According to HSE06, the tetragonal ordered In<sub>0.5</sub>Ga<sub>0.5</sub>As<sub>0.5</sub>Sb<sub>0.5</sub> (110) surface (P4mm) (8.1 Å thick film) has a calculated band gap of 0.00 eV. According to r2SCAN, orthorhombic Ru<sub>2</sub>Ni<sub>3</sub>Al<sub>2</sub>Si<sub>3</sub> (Amm2) has an elastic Debye temperature of 500.4 K. According to r²SCAN+D3(BJ)-ATM, chlorine on the oxygen site (site 3 of 4) in monoclinic SrZrGe<sub>2</sub>O<sub>7</sub> (C2) (site fraction 1/21) has a net spin moment of the cell of 1 μB and a largest spin moment on one atom of 0.153 μB. According to PBEsol, the orthorhombic TlGaO<sub>2</sub> (010) surface (Ima2) (12.0 Å thick film) has an electron affinity of 2.93 eV. According to AM05, the orthorhombic PdCrO<sub>4</sub> (010) surface (Cmmm) (9.5 Å thick film) has a density of states within about 0.2 eV of the Fermi level of 0.538 states/eV per atom, a spin polarisation near the Fermi level of 48.04 % and a largest spin moment on one atom of 1.229 μB. At the HSE06 level, LiSrHTa2O7 (Ama2) shows a calculated widest gap near the Fermi level of 3.869 eV and a calculated gap between filled and empty levels of 3.869 eV. At the HSE06 level, B2 PdCu (Pm-3m) shows a calculated band gap of 0.00 eV. As measured, PdCu (Pm-3m) has a band gap of 0 eV (metallic, no gap). According to vdW-DF2, a neutral B interstitial in Mn2Fe2Co (I4/mmm) (25-atom cell) has a density of states within about 0.4 eV of the Fermi level of 1.319 states/eV per atom, a spin polarisation near the Fermi level of 9.23 %, a net spin moment of the cell of 39.71 μB and a largest spin moment on one atom of 2.453 μB. According to PBEsol, the (100) surface of W3CrB4 (Imm2) (4.6 Å film) has a surface energy of 4.04 J/m2. At the r2SCAN level, orthorhombic Ga<sub>5</sub>As<sub>3</sub>Se<sub>3</sub> (Pmm2) shows a hole mass (harmonic mean over directions) of 0.665 m_e, a shear modulus (Hill average) of 30.87 GPa, a Young's modulus (Hill average) of 77.05 GPa, a Poisson's ratio (Hill average) of 0.248, a longitudinal speed of sound in a polycrystal of 4.256 km/s and a transverse speed of sound in a polycrystal of 2.463 km/s. At the rev-vdW-DF2 level, monoclinic Sc<sub>2</sub>SiBr<sub>2</sub> (C2/m) shows a volume of 24.1 Å³/atom. At the PBEsol level, lead on the magnesium site (3-fold site) in rhombohedral Ba<sub>6</sub>Mg<sub>7</sub> (R-3m) (site fraction 1/14) shows a substitution energy of -1.01 eV. At the HSE06 level, the orthorhombic Rb<sub>5</sub>Au<sub>3</sub>O<sub>2</sub> (100) surface (Pbam) (11.0 Å thick film) shows an electron affinity of 1.68 eV. According to GAM, zinc on the copper site (next to 8 Cu) in rhombohedral Pd<sub>3</sub>Cu<sub>4</sub> (R-3) (site fraction 1/16) has a substitution energy of -0.58 eV. At the HSE12 level, the monoclinic ScPdIn<sub>2</sub> (110) surface (C2/m) (9.0 Å thick film) shows a calculated band gap of 0.00 eV. At the HSE12s level, the monoclinic Sr<sub>2</sub>Ag<sub>2</sub>In (010) surface (C2/c) (6.1 Å thick film) (remark: doubtful) shows a density of states within about 0.2 eV of the Fermi level of 0.529 states/eV per atom. According to PBEsol, the orthorhombic Y<sub>3</sub>Ir (010) surface (Pnma) (13.8 Å thick film) has a density of states within about 0.2 eV of the Fermi level of 1.224 states/eV per atom. According to r2SCAN, bromine on the chlorine site (site 1 of 2) in tetragonal Cs<sub>2</sub>AgPbCl<sub>6</sub> (I4/m) (site fraction 1/18) has a density of states within about 0.4 eV of the Fermi level of 0.148 states/eV per atom. According to PBEsol, a (001)-oriented surface of scheelite-type potassium tetraoxotechnetate(VII) (9.4 Å thick film) has a calculated smallest direct gap of 3.426 eV. At the r2SCAN level, the monoclinic SnZnO<sub>2</sub> (010) surface (Pm) (11.9 Å thick film) shows a surface energy of 0.68 J/m2. According to vdW-DF3-opt1, the (11-20) surface of InGa4PAs4 (R3m) (8.1 Å film) has an electron affinity of 4.11 eV. According to r2SCAN, orthorhombic MgHgZnS<sub>3</sub> (Imm2) has an energy of formation of -0.93 eV/atom. According to PBEsol, a (10-10) film of Be2Re (about 11 Å thick, with Ga for the outermost Be) has a mean distance to the nearest neighbour of 2.273 Å, a height between the outermost atoms of 11.05 Å and a distance from a replaced site to the nearest atom of the rest of the film of 2.481 Å. At the PBEsol level, trigonal CdGeTeO<sub>6</sub> (P312) shows an energy of formation of -1.35 eV/atom. According to GAM, rhodium on the copper site in 3R-YCuO<sub>2</sub> (25% Rh-doped) has a net spin moment of the cell of 2 μB. According to HSE06, the (110) surface of NbMnRuIr (F-43m) (8.7 Å film) has a calculated band gap of 0.00 eV. According to r²SCAN+rVV10, the (100) surface of YCoGe2 (Cmcm) (10.2 Å film) has a density of states within about 0.2 eV of the Fermi level of 0.735 states/eV per atom. According to r²SCAN+rVV10, triclinic ordered Cu<sub>2</sub>Mo<sub>1.5</sub>W<sub>0.5</sub>O<sub>7</sub> (P1) (remark: doubtful: it includes the strain energy of another functional's geometry) has an energy of formation of -1.70 eV/atom. According to MVS, tetragonal Hf<sub>8</sub>Ru<sub>2</sub>CoRh (I4/mmm) has a density of states within about 0.4 eV of the Fermi level of 0.789 states/eV per atom, a spin polarisation near the Fermi level of -4.24 % and a largest spin moment on one atom of 1.384 μB. At the r2SCAN level, a (100) thin film of VZnGa<sub>2</sub> (≈9-Å-thick layer) shows a net moment of 0.49 μB/atom. At the LDA level, selenium on the iodine site (site 2 of 4) in orthorhombic molybdenum(III) iodide (Pmmn) (site fraction 1/24) shows a net spin moment of the cell of 1 μB. According to HSE06, monoclinic Pd<sub>3</sub>Te<sub>2</sub>Se<sub>2</sub> (Cm) has a volume of 21.3 Å³/atom.